Po3S5Se [P1, #1] by PET-MAD-S 1.6+D3(BJ) (machine-learned potential) -> ΔEf -0.05 eV atom⁻¹
MgS3Te2Zn4 [R3m, #160] by DFT (LDA) -> ΔEf -0.70 eV atom⁻¹
Sr2PtZn [R3m] by hybrid DFT (HSE06) (remark: doubtful: it includes the strain energy of another functional's geometry) -> ΔEf -0.62 eV atom⁻¹
Au8SiSn [P-42m, #111] by hybrid DFT (HSE06) -> ΔEf 0.04 eV atom⁻¹
CoPt [Pmma, #51] by WC (remark: not the ground state; doubtful: it includes the strain energy of another functional's geometry) -> ΔEf -0.02 eV atom⁻¹; vs measured: CoPt (P4/mmm): formation enthalpy = -25 kJ/mol, or -0.13 eV/atom (thermochemical compilation)
Ge3Si2 [Imma, #74] by PET-OMAD-S (machine-learned potential) -> ΔEf 0.01 eV atom⁻¹
Na2O4Rb2Th [C2/m, #12] by r2SCAN+D4 -> ΔEf -2.31 eV atom⁻¹
InMgPt2 [P4/mmm, #123] by hybrid DFT (HSE06) -> ΔEf -0.79 eV atom⁻¹
BaBeGeO4 [Cm, #8] by RPA@r2SCAN -> ΔEf -2.69 eV atom⁻¹
AuIn2Sc3 [P4/mmm, #123] by DFT-PBEsol -> ΔEf -0.60 eV atom⁻¹
BaCaGa2Zn2 [P-3m1, #164] by r2SCAN+SOC -> ΔEf -0.45 eV atom⁻¹
BiCLaNi2 [Cmcm, #63] by DFT (LDA) (remark: doubtful: it includes the strain energy of another functional's geometry) -> ΔEf -0.19 eV atom⁻¹